DFT results

Crystal	Symmetry	Case	Functional	Remark	Result	experiment
Ba2SrNBi	P2/m, no. 10	-	BEEF-vdW	-	theoretical gap between the highest occupied and lowest unoccupied levels 0.000 eV	-
Sn4SeTe3	P2/c	-	r²SCAN	doubtful: the cell's symmetry or starting geometry may have kept it from a lower structure	lattice parameter a 7.686 Å; b-axis length 8.881 Å; cell length c 7.698 Å	-
(311) L12 FePd3 surface	Pm-3m, no. 221	slab thickness = 3.5 Å	HSE	doubtful: the cells may be in different spin or electronic states, so their differences needn't come from the stated change	work function 4.30 eV	-
Ag4Al3	R3, no. 146	neutral Ag vacancy (V_Ag) (site 2 of 2), 28-atom supercell, Ag-rich conditions	MACE-MPA-0 (machine-learned potential)	-	defect formation energy 0.59 eV	-
BaCrP2O7	P-1, no. 2	-	r²SCAN	-	net magnetization 0.36 μB per atom	-
CrW5Os2S8	P1, no. 1	-	GGA-PBEsol	-	formation energy from the elements -0.31 eV per atom	-
LaMo6Se8	R-3	Br substituting for Se (4-fold site), 1 in 16	HSE	-	energy of substitution 0.07 eV	-
weissbergite (TlSbS2)	-	(001) surface plane, slab thickness = 11.2 Å	r2SCAN+SOC	doubtful: it includes the strain energy of another functional's geometry	surface energy 0.16 J/m^2	-
FeCoSb4	P2/m, no. 10	neutral Co antisite on the Fe site (Co_Fe), 24 atoms per supercell, pure elements as reference	r²SCAN	doubtful: it includes the strain energy of another functional's geometry	defect formation energy -0.62 eV	-
HfZr2NbZn8	Cm, no. 8	neutral Zr vacancy (V_Zr) (next to 1 Nb, 12 Zn and 3 Zr), 36 atoms per supercell, pure elements as reference	PET-OMat-S (machine-learned potential)	-	defect formation energy 2.40 eV	-
(11-20) AuAgCuIn surface	P3m1, no. 156	slab thickness = 7.5 Å	HSE	-	theoretical energy band gap 0.00 eV	-
CaZnPb	-	(10-10) film, thickness of about 12 Å, with substitution of the outermost Zn by Hg	HSE	-	theoretical energy band gap 0.00 eV	-
HfV8Mo3	P3m1, no. 156	-	rMS-RPBEl	-	DOS within ~0.4 eV of EF 0.805 states/eV per atom	-
Ag4TeSe5	I4/m, no. 87	-	GGA-PBEsol	-	formation energy from the elements -0.05 eV per atom	-
BaRuSbO6	P312, no. 149	neutral Ba self-interstitial (Ba_i), 27-atom supercell	B3PW91	doubtful	theoretical widest gap in the density of states around EF 1.644 eV	-
TlSbO3	R-3, no. 148	neutral Tl vacancy (V_Tl), 30 atoms per supercell, pure elements as reference	BLYP	doubtful: it includes the strain energy of another functional's geometry	defect formation energy 2.99 eV	-
KRuO4	I41/a, no. 88	-	WC	-	DOS within ~0.4 eV of EF 0.584 states/eV per atom; spin polarization near the Fermi level 44.05 %; max. atomic spin moment ms 0.488 μ_B	ordered moment 0.57 μB (for Ru, 3.5 K, neutron powder diffraction)
(110) Ti2TaGe surface	P4/mmm, no. 123	slab thickness = 9.4 Å	r2SCAN+SOC	-	work function 4.52 eV	-
Ba2CoZnN	P4/mmm, no. 123	Co-site Mg (Mg_Co), sublattice concentration 1/6	r²SCAN	-	DOS within ~0.4 eV of EF 0.625 states/eV per atom	-
(101) Ta2Nb2Mn surface	I4/mmm, no. 139	slab thickness = 12.4 Å	r2SCAN+rVV10	-	DOS within ~0.2 eV of EF 0.854 states/eV per atom	-
(11-20) RuNi surface	P3m1, no. 156	slab thickness = 6.6 Å	HSE	-	work function 4.48 eV	-
LaYSeS	R3m	-	r²SCAN	-	lattice parameter a 4.080 Å; cell length c 20.56 Å; crystal density 5.695 g/cm3; mean nearest-neighbour (NN) spacing 2.830 Å; shortest interatomic distance 2.739 Å	-
Mg3PtPd2Zn3	P-62m, no. 189	neutral Mg vacancy (V_Mg), 27 atoms per supercell, pure elements as reference	MACE-MPA-0 (machine-learned potential)	-	defect formation energy 1.26 eV	-
MgLa2CBi	P4/mmm, no. 123	Mg-site In (In_Mg), sublattice concentration 1/6	r²SCAN	-	DOS within ~0.4 eV of EF 0.410 states/eV per atom	-
Sc2RuNi	Fm-3m, no. 225	neutral Ni vacancy (V_Ni), 32 atoms per supercell, pure elements as reference	PET-OMat-S (machine-learned potential)	-	defect formation energy 1.37 eV	-
Pt5Ag	P4/mmm, no. 123	neutral Pt vacancy (V_Pt) (site 1 of 3), 24-atom supercell, Pt-rich conditions	r²SCAN	-	defect formation energy 0.43 eV	-
Al3BN2P2	P3m1, no. 156	-	PET-MAD-S 1.6 (machine-learned potential)	-	average volume per atom 13.1 Å³ per atom	-
Co3CuAl4	P2/m	(110) surface, 9.2 Å film	r2SCAN+rVV10	-	theoretical energy band gap 0.00 eV	-
AgCu4Al3	Pmma, no. 51	neutral Ag antisite on the Al site (Ag_Al) (site 1 of 3), 32 atoms per supercell, pure elements as reference	GGA-PBEsol	-	defect formation energy 0.52 eV	-
Sc2MoAl3	R-3m, no. 166	-	r²SCAN	-	DOS within ~0.4 eV of EF 0.674 states/eV per atom	-
(100) Ag2CuSbTe4 surface	I-42m, no. 121	slab thickness = 6.2 Å	HSE	doubtful: it includes the strain energy of another functional's geometry	surface energy 0.39 J/m^2	-
RuPt3	P4/mmm, no. 123	-	MS-B86bl	-	⟨vF⟩ 4.186 10⁵ m/s	-